DFT results

Q: What does r²SCAN give for As replacing C in AlYCO (space group #166) (1 in 8)?
A: The lattice constant a is 3.510 Å, the lattice constant c is 30.96 Å, the mean distance from the doped site to its 3 nearest neighbours is 2.404 Å and the change in volume per atom is 3.018 %.

Task: estimate the r²SCAN+rVV10 result for Bi substituting for Te in TeO2 (space group C2/c) (1 in 8).
Answer: lattice constant a 7.129 Å, lattice constant b 4.939 Å, lattice constant c 5.324 Å, mean distance from the doped site to its 4 nearest neighbours 2.225 Å and change in volume per atom -0.431 %

Task: estimate the r²SCAN result for Mo replacing Fe in Pd₃Fe (space group #194) (1 in 6).
Answer: lattice constant a 5.514 Å, lattice constant c 4.401 Å, mean distance from the doped site to its 12 nearest neighbours 2.727 Å and change in volume per atom 0.624 %

Q: What does PBEsol give for RuSbP (space group #31)?
A: The lattice constant a is 3.029 Å, the lattice constant b is 5.545 Å, the lattice constant c is 6.262 Å, the density is 8.014 g/cm³, the mean distance to the nearest neighbour is 2.422 Å and the shortest distance between two atoms is 2.344 Å.

Task: estimate the r²SCAN result for Hf3CuGa3 (space group C2/m).
Answer: lattice constant a 9.980 Å, lattice constant b 3.965 Å and lattice constant c 13.03 Å

Q: What does PBEsol give for Hg replacing In (site 3 of 4) in In₅Pt (space group #12) (1 in 20)?
A: The lattice constant a is 9.915 Å, the lattice constant b is 9.983 Å, the lattice constant c is 7.437 Å, the mean distance from the doped site to its 9 nearest neighbours is 3.060 Å and the change in volume per atom is -0.169 %.

Q: What does r²SCAN give for P substituting for Se in FrScSe2 (space group P63/mmc) (1 in 16)?
A: The lattice constant a is 4.075 Å, the lattice constant c is 16.73 Å, the mean distance from the doped site to its 3 nearest neighbours is 2.677 Å and the change in volume per atom is -0.030 %.

Task: estimate the r²SCAN result for Ta3Cu2 (space group I4/mmm).
Answer: lattice constant a 3.259 Å and lattice constant c 14.65 Å

Experimentally, YbF3 (Pnma) has a = 6.217, b = 6.785, c = 4.432 Å (orthorhombic beta-YF3 type, 293 K, Pnma setting, X-ray diffraction, on the paper's own axes) and a density of 8.17 g/cm³.
Q: What does PBEsol give for beta-YF3-type YbF₃?
A: The lattice constant a is 6.069 Å, the lattice constant b is 6.759 Å, the lattice constant c is 4.624 Å, the density is 8.056 g/cm³, the mean distance to the nearest neighbour is 2.211 Å and the shortest distance between two atoms is 2.161 Å.

Task: estimate the PBEsol result for Co replacing Ni (site 1 of 3) in Ni₅Cr₃ (space group #65) (1 in 20) (remark: doubtful).
Answer: lattice constant a 6.939 Å, lattice constant b 7.212 Å, lattice constant c 3.436 Å, mean distance from the doped site to its 12 nearest neighbours 2.470 Å and change in volume per atom -0.094 %

Q: What does r²SCAN give for Sc₄Ge₂O (space group #139)?
A: The lattice constant a is 4.148 Å and the lattice constant c is 14.72 Å.

Q: What does r²SCAN give for Ag replacing Zn in chalcopyrite SnZnAs₂ (1 in 8)?
A: The lattice constant a is 5.863 Å, the lattice constant c is 11.85 Å, the mean distance from the doped site to its 4 nearest neighbours is 2.542 Å and the change in volume per atom is 0.681 %.

Task: estimate the r²SCAN result for Pt replacing Co in CoIrV (space group #194) (1 in 12).
Answer: lattice constant a 4.062 Å, lattice constant c 5.239 Å, mean distance from the doped site to its 11 nearest neighbours 2.652 Å and change in volume per atom 1.476 %

Task: estimate the PBEsol result for Bi replacing Mn in AlMn (space group #123) (6.25% Bi).
Answer: lattice constant a 2.724 Å, lattice constant c 3.597 Å, mean distance from the doped site to its 12 nearest neighbours 2.786 Å and change in volume per atom 4.789 %

Task: estimate the r²SCAN result for Cl substituting for Se (site 1 of 2) in Cu2HgSnSSe3 (space group Cm) (1 in 12).
Answer: lattice constant a 8.226 Å, lattice constant b 8.192 Å, lattice constant c 6.962 Å, mean distance from the doped site to its 4 nearest neighbours 2.721 Å and change in volume per atom 0.816 %

Task: estimate the r²SCAN result for Hf2Ti2CN3 (space group P4/mmm).
Answer: lattice constant a 4.411 Å and lattice constant c 4.437 Å

Q: What does r²SCAN give for La4PtPd3 (space group Pmm2)?
A: The lattice constant a is 3.979 Å, the lattice constant b is 4.601 Å, the lattice constant c is 11.15 Å, the density is 8.702 g/cm³, the mean distance to the nearest neighbour is 3.047 Å and the mean distance from Pd to its 9 nearest neighbours is 3.098 Å.

Task: estimate the r²SCAN result for In₃Pd₄MgBa₂ (space group #115).
Answer: lattice constant a 4.798 Å and lattice constant c 10.67 Å

Task: estimate the r²SCAN result for Pt replacing Sn in hexagonal SnTi₃ (8.33% Pt).
Answer: lattice constant a 5.862 Å, lattice constant c 4.755 Å, mean distance from the doped site to its 12 nearest neighbours 2.883 Å and change in volume per atom -0.782 %

Task: estimate the PBEsol result for Pb4CdS2Se3 (space group Cm).
Answer: lattice constant a 7.261 Å, lattice constant b 4.195 Å, lattice constant c 17.25 Å, density 7.933 g/cm³, mean distance to the nearest neighbour 2.922 Å and mean distance from S to its 6 nearest neighbours 2.911 Å

Task: estimate the r²SCAN result for Ba2La4Sb3O2 (space group I4/mmm).
Answer: lattice constant a 4.974 Å, lattice constant c 27.32 Å, density 6.033 g/cm³, mean distance to the nearest neighbour 2.809 Å and shortest distance between two atoms 2.524 Å

Task: estimate the r²SCAN result for RuTiHf₂ (space group #123).
Answer: lattice constant a 3.213 Å, lattice constant c 7.075 Å, density 11.50 g/cm³, mean distance to the nearest neighbour 2.833 Å and mean distance from Ru to its 8 nearest neighbours 2.784 Å

Task: estimate the r²SCAN result for Au3Zn13 (space group Amm2).
Answer: lattice constant a 7.756 Å, lattice constant b 7.753 Å and lattice constant c 7.871 Å

Task: estimate the HSE06 result for Zn replacing Mg in CdMgS₂ (space group #115) (1 in 8).
Answer: lattice constant a 4.077 Å, lattice constant c 5.740 Å, mean distance from the doped site to its 4 nearest neighbours 2.375 Å and change in volume per atom -0.773 %

Task: estimate the r²SCAN result for PdMg₂O₄ (space group #74).
Answer: lattice constant a 5.927 Å, lattice constant b 6.043 Å and lattice constant c 8.520 Å

Q: What does r²SCAN give for Rh₃Ir₂ (space group #11)?
A: The lattice constant a is 6.033 Å, the lattice constant b is 3.816 Å, the lattice constant c is 6.038 Å, the density is 16.56 g/cm³, the mean distance to the nearest neighbour is 2.684 Å and the β of the conventional cell is 90.05 °.

Task: estimate the r²SCAN result for BiHgAs (space group #156).
Answer: lattice constant a 4.139 Å, lattice constant c 5.919 Å, density 9.163 g/cm³, mean distance to the nearest neighbour 2.926 Å and shortest distance between two atoms 2.819 Å

Task: estimate the r²SCAN result for BiCuSF₂ (space group #63).
Answer: lattice constant a 3.863 Å, lattice constant b 12.63 Å and lattice constant c 7.251 Å

Task: estimate the r²SCAN result for Be substituting for Si in B20 NiSi (space group P213) (6.25% Be).
Answer: lattice constant a 4.441 Å, mean distance from the doped site to its 7 nearest neighbours 2.396 Å and change in volume per atom -1.621 %

Q: What does r²SCAN give for Pb replacing Lu in fergusonite TaLuO₄ (space group #15) (1 in 4)?
A: The lattice constant a is 6.968 Å, the lattice constant b is 10.97 Å, the lattice constant c is 5.053 Å, the mean distance from the doped site to its 8 nearest neighbours is 2.420 Å and the change in volume per atom is 2.438 %.

Task: estimate the r²SCAN result for C replacing Ge (site 4 of 4) in SnGe₂Te₃ (space group #8) (1 in 12).
Answer: lattice constant a 7.923 Å, lattice constant b 4.244 Å, lattice constant c 20.97 Å, mean distance from the doped site to its 6 nearest neighbours 2.978 Å and change in volume per atom -1.537 %

Q: What does r²SCAN give for Cd substituting for Al in GaAlPAs (space group Pmm2) (1 in 8)?
A: The lattice constant a is 3.943 Å, the lattice constant b is 3.959 Å, the lattice constant c is 5.591 Å, the mean distance from the doped site to its 4 nearest neighbours is 2.553 Å and the change in volume per atom is 1.238 %.